Crystal & Symmetry & Functional & Remark & Result & measured \\
\hline
UIrSn & P-62m & PBE & - & total magnetic moment per atom 0.71 Bohr magnetons per atom & - \\
CsSnI3 & Pnma & r²SCAN+rVV10 & - & shear modulus of elasticity 7 GPa; elastic modulus 19 GPa & - \\
Na2As2Se3S & P1 & r²SCAN & - & mass density 3.72 g/cm³; ΔE vs. competing phases 9 meV/atom; E_coh 2.97 eV/atom & - \\
KC2O3F3 & Cm & PBE0 & - & calculated minimum direct band gap 7.88 eV; mass density 1.58 g/cm³; ΔE vs. competing phases 28 meV/atom & - \\
NaCl3 & Pnma & HSE06 & - & calculated minimum direct band gap 3.96 eV & - \\
NaScF4 & P3 & HSE06 & - & calculated minimum direct band gap 8.60 eV & - \\
Mo2P3 & P-6m2 & r²SCAN & - & volume per atom 15.5 Å3/atom & - \\
TaW2BP2 & Amm2 & PBE & - & mass density 12.70 g/cm³; ΔE vs. competing phases 62 meV/atom; E_coh 6.88 eV/atom; electronic density of states at the Fermi level N(E_F) 0.36 per eV per atom & - \\
K3NiSiO5 & Cmc21 & r²SCAN & the magnetic order is undecided & total magnetic moment per atom 0.10 Bohr magnetons per atom & - \\
ZrAl3-type Pd3Tl & I4/mmm & r²SCAN & - & mass density 13.15 g/cm³; ΔE vs. competing phases -36 meV/atom; E_coh 3.84 eV/atom; electronic density of states at the Fermi level N(E_F) 0.20 per eV per atom & - \\
BaFe(SO4)2 & C2/m & r²SCAN+U & - & volume per atom 14.2 Å3/atom & - \\
Ba2CrCl6 & P-1 & r²SCAN+rVV10 & - & total magnetic moment per atom 0.00 Bohr magnetons per atom & - \\
KGaH4 & Pnma & r²SCAN & - & total magnetic moment per atom 0.00 Bohr magnetons per atom & - \\
VSiF6 & R-3 & r²SCAN+U & - & ΔE vs. competing phases -47 meV/atom & - \\
ScMgB & P-3m1 & r²SCAN & - & shear modulus of elasticity 59 GPa; elastic modulus 140 GPa & - \\
CsK2Au3As2 & R-3m & r²SCAN & - & volume per atom 29.2 Å3/atom & - \\
In2S3 & R-3c & PBE & - & calculated minimum direct band gap 0.45 eV & In2S3 (β, I41/amd): smallest direct gap = 2.03 eV (300 K, optical) \\
Cu2GaAlS4 & I-4 & r²SCAN & - & bulk modulus 87 GPa & - \\
BaCoN & P4/mmm & r²SCAN+rVV10 & - & total magnetic moment per atom 0.00 Bohr magnetons per atom & - \\
SrP2O6 & Cc & r²SCAN & - & volume per atom 14.1 Å3/atom & SrP2O6 (P21/c): volume = 13.76 Å³/atom (diffraction) \\
Mg8Mn2Ge5 & I4/m & r²SCAN+rVV10 & - & mass density 3.58 g/cm³; ΔE vs. competing phases 45 meV/atom; E_coh 3.07 eV/atom & - \\
MnPdPt & P4/mmm & r²SCAN & - & ΔE_f -0.48 eV/atom & - \\
SbOF & C2221 & PBE & - & total magnetic moment per atom 0.00 Bohr magnetons per atom & - \\
lambda-MnO2 & - & r²SCAN+U & - & calculated minimum direct band gap 2.39 eV & MnO2 (P42/mnm): band gap = 0.26 eV (powder) \\